formula, space group, experimental value, method, remark, result
Bi2ZnB2O7, Pba2, -, DFT-PBE, "of the electrons alone, at long wavelengths", refractive index (RI) 2.14; birefringence magnitude 0.0812
rutile NiF2, P42/mnm, volume = 11.11 Å³/atom (diffraction), DFT (r2SCAN), -, mean atomic volume 11 Å³ per atom